Calculated properties

Compound  Symmetry  Case  Functional  Remark  Result  expt.
weberite-type TaLa3O7  -  -1% uniaxial strain along [010]  DFT (PBEsol)  -  calculated smallest direct gap 3.547 eV  unstrained TaLa3O7 (orthorhombic weberite, Cmcm): band gap = 4.6 eV
BaAg2Zn  R-3m  -  r2SCAN meta-GGA  -  density of states within about 0.2 eV of the Fermi level 0.493 states/eV per atom; mean Fermi velocity 6.230 10⁵ m/s; Drude plasma energy (mean over directions) 5.056 eV; Drude plasma energy (in the basal plane) 5.784 eV; Drude plasma energy (along c) 3.127 eV; resistivity times mean free path, ρλ (mean over directions) 15.39 10⁻¹⁶ Ω m²  -
Cu2GeTe3  Imm2  +2% biaxial strain in the (010) plane  PET-MAD-S 1.6 (machine-learned potential)  -  volume 28 Å³ per atom  -
cubic SrF2  Fm-3m  -  r2SCAN meta-GGA  -  shear modulus (Hill average) 35.61 GPa; Young's modulus (Hill average) 92.27 GPa; elastic constant C11 127.7 GPa; elastic constant C12 49.00 GPa; elastic constant C44 33.30 GPa; Poisson's ratio (Hill average) 0.296  shear modulus = 35 GPa (cubic, polycrystal, 293 K), Young's modulus = 88 GPa (298 K), C11 = 124 GPa, C12 = 45 GPa, C44 = 31.7 GPa (cubic, single crystal, 298 K), Poisson's ratio = 0.29
Ag3Ir  Cmmm  on the lattice of IrRh3  r²SCAN+SOC  -  density of states within about 0.2 eV of the Fermi level 0.528 states/eV per atom; mean Fermi velocity 4.754 10⁵ m/s  -
Ca3Se2Te  P-3m1  at 2 GPa  r2SCAN meta-GGA  -  lattice constant a 4.248 Å; lattice constant c 10.44 Å; density 4.131 g/cm³; mean distance to the nearest neighbour 2.984 Å; shortest distance from Ca to its first shell of neighbours 2.960 Å; longest distance from Ca to its first shell of neighbours 3.100 Å  -
AlCd2PN4  Pmn21  -  MGGAC  -  mean electron effective mass 0.30 electron masses  -
TaSi  I41/amd  -  DFT (PBEsol)  -  volume 15 Å³ per atom  -
Zr2SiGeO8  I-4m2  -  r2SCAN meta-GGA  -  volume 11 Å³ per atom  -
Cu5Pd3  Cmmm  -  SevenNet-0 (machine-learned potential)  -  volume 13 Å³ per atom  -
CdSiN2  I-42d  -  r2SCAN meta-GGA  -  volume 12 Å³ per atom  -
ordered Ge0.5Si3.5C  R3m  -3% biaxial strain in the (0001) plane, other dimensions held  PET-MAD-S 1.6 (machine-learned potential)  without LO-TO splitting  highest zone-center phonon frequency 800 cm⁻¹  -